Compound & Symmetry & observed & Functional & Remark & Theoretical band gap E$_{g}$ [eV] \\
\hline
MgNi$_{11}$ & C2/m & - & r2SCAN & - & 0.00 \\
CALGO & I4mm & CaGdAlO4 (I4/mmm): band gap 4.5 eV (single crystal) & HSE06 & - & 4.98 \\
zirconium nitride bromide & Pmmn & - & HSE06 & - & 2.86 \\
TlCuZrSe$_{3}$ & Cmcm & - & PBE & - & 0.27 \\
K$_{6}$Lu$_{5}$VO$_{12}$ & P-3m1 & - & r²SCAN+U & - & 1.04 \\
potassium hexachlorohafnate & P2$_{1}$/c & - & an optimally tuned hybrid with spin-orbit coupling & - & 7.87 \\
MgNiN & P4$_{2}$/mmc & - & PBE & - & 0.00 \\
thallium manganese chloride & R-3c & - & r²SCAN+U & - & 4.55 \\
KCr4O8 & I4/m & - & PBEsol & - & 0.00 \\
Y2AgLiTe4 & #156 & - & HSE06 & - & 1.47 \\
O3-NaTiO2 & R-3m & - & r²SCAN+U & - & 1.44 \\
SrSi$_{7}$P$_{10}$ & P1 & - & r2SCAN & - & 1.00 \\
CuAl$_{2}$AsSe$_{2}$ & I-4m2 & - & HSE06 & - & 1.83 \\
Li$_{5}$Ni$_{2}$H$_{13}$ & P4/mmm & - & r2SCAN & - & 1.92 \\
ThCr2Si2-type BaRu$_{2}$As$_{2}$ & I4/mmm & band gap 0 eV (metallic, no gap) & HSE06 & - & 0.00 \\
ordered Cs$_{0.5}$Li$_{0.5}$Au & Pmmn & - & HSE06 & - & 0.83 \\
NaNi2GeO6 & C2/m & - & r²SCAN+rVV10 & - & 0.00 \\
Na$_{2}$CuTaSe$_{4}$ & P-42m & - & DD-r²SCANH with spin-orbit coupling & - & 4.18 \\
Ga2Cu2Nd & #139 & - & r2SCAN & 4f levels left out & 0.00 \\
NaAg$_{2}$TaS$_{4}$ & I-42m & - & HSE06 & - & 2.12 \\
MgMn$_{2}$As$_{2}$ & P-3m1 & - & HSE06 & - & 1.56 \\
Ba$_{2}$SrY$_{4}$O$_{9}$ & R3 & - & HSE06 & - & 5.24 \\
Ni$_{3}$Sb$_{2}$S$_{2}$ & C2/m & - & r2SCAN & - & 0.00 \\
RbInO2 & R-3m & - & HSE06 & - & 3.71 \\